First-principles data

compound & symmetry & case & method & mean atomic volume [Å³ per atom] & experiment \\
\hline
In$_{4}$Ga$_{2}$As$_{3}$Sb$_{3}$ & Amm2, no. 38 & at 6 GPa & PBE+D4 & 21.9 & - \\
BaGa$_{2}$H$_{2}$ & P$\bar{3}$m1, no. 164 & -3% uniaxial deformation along [0001] & PET-MAD-S 1.6 (machine-learned potential) & 17.2 & unstrained BaGa2H2 (P-3m1): volume = 17.40 Å³/atom (diffraction) \\
MoCo$_{2}$ & Fd$\bar{3}$m, no. 227 & +1.5% uniaxial deformation along [001] & EAM (force field) & 13.1 & - \\
CsPb$_{2}$Br$_{5}$ & I4/mcm, no. 140 & - & PET-OMat-S (machine-learned potential) & 37.3 & - \\
GaAlN$_{2}$ & Pm, no. 6 & - & PET-OMAD-S (machine-learned potential) & 8.9 & - \\
TiWN2 & P-6m2 & - & DFT (r2SCAN) & 9.9 & - \\
Ba2ZrTiSe6 & Pmm2 & at 1.5 GPa & DFT-LDA & 25.5 & - \\
B$_{2}$NSb & P$\bar{6}$m2, no. 187 & - & rev-vdW-DF2 & 15.4 & - \\
SnZrS$_{3}$ & R3m, no. 160 & - & SevenNet-l3i5 (machine-learned potential) & 26.7 & SnZrS3 (Pnma): volume = 23.63 Å³/atom (295 K, diffraction) \\
TaTi$_{2}$NbO$_{8}$ & Pmmm, no. 47 & - & PET-OMat-S (machine-learned potential) & 11.5 & - \\
BaCd$_{2}$S$_{3}$ & Cmmm, no. 65 & - & SevenNet-l3i5 (machine-learned potential) & 28.9 & - \\
Sn$_{3}$GePb$_{3}$ & Cm, no. 8 & - & PET-OMAD-S (machine-learned potential) & 35.5 & - \\